Calculations on AcMg4P3Te (P3m1) with r2SCANh yield a computed minimum direct band gap of 2.05 eV, a D_calc of 3.82 g cm⁻³ and a ΔE vs. competing phases of 50 meV atom⁻¹.

Calculations on LiCaFeF6 (P-31c) (element: Li) with r2SCAN yield an energy above hull (E_hull) of the Li-free host framework of 24 meV atom⁻¹.

Calculations on Cs₄RaNp₃O₁₂ (Amm2, orthorhombic) with r2SCAN+rVV10 yield a formation energy of -2.9 eV/atom.

With r2SCAN, we obtain for Cs₄MnS₅ (P1̄, triclinic) an atomic volume of 34 A^3/atom.

Calculations on Ba₂BeF₆ (I4/mmm, tetragonal) with r2SCAN0 yield a magnetic moment of 0.0 μ_B/atom.

With HSE06, we obtain for Ba₂BiI (R3̄m, rhombohedral) an atomic volume of 48 A^3/atom.

With r2SCAN, we obtain for Lu₂Hf₂O₇ (lutetium hafnate) (C2/m, monoclinic) an atomic volume of 12 A^3/atom.

With HSE06, we obtain for Be2ScAlTe5 (P3m1) a computed band gap of 0.8 eV.

Calculations on CsTiCl₄ (Amm2, orthorhombic) with r2SCAN+U+rVV10 yield a D_calc of 2.88 g cm⁻³ and a ΔE vs. competing phases of 87 meV atom⁻¹.

With r2SCAN, we obtain for LaMnAl (Amm2, orthorhombic) a magnetic moment of 0.3 μ_B/atom.

Calculations on Li₅BiI₂ (P6₃mc, hexagonal) with r2SCAN+rVV10 yield a D_calc of 3.77 g cm⁻³ and an atomization energy per atom of 2.65 eV/atom.

Calculations on LuCuO2 (P63/mmc) with PBE yield an atomic volume of 15 A^3/atom.

With r2SCAN, we obtain for BePO₃F (P3m1, trigonal) a formation energy of -2.7 eV/atom.

Calculations on Ba₂BiCuSe₄ (I4̄2d, tetragonal) with r2SCAN+rVV10 yield a magnetic moment of 0.0 μ_B/atom.

With r2SCANh, we obtain for chalcopyrite copper iron sulfide a computed minimum direct band gap of 1.48 eV and a D_calc of 4.17 g cm⁻³. In experiments on CuFeS2 (I-42d), the density is 4.2 g/cm³ (tetragonal, 298 K). In experiments on CuFeS2 (I-42d), the smallest direct gap is 0.76 eV (film, spectroscopic ellipsometry).

Calculations on antifluorite Be₂Si with HSEsol yield a D_calc of 2.11 g cm⁻³.